EuTl3 (Pm-3m): calculated and measured properties

### Lattice constant a
| source | value | notes |
|---|---|---|
| GGA-PBEsol | 4.759 Å | calculated |
| experiment | 4.718 Å | diffraction |

### Volume
| source | value | notes |
|---|---|---|
| r²SCAN | 28.54 Å³/atom | calculated |
| GGA-PBE | 29.53 Å³/atom | calculated |
| GGA-PBEsol | 26.94 Å³/atom | calculated |
| MACE-MPA-0 (machine-learned potential) | 29.99 Å³/atom | calculated |
| experiment | 26.26 Å³/atom | diffraction |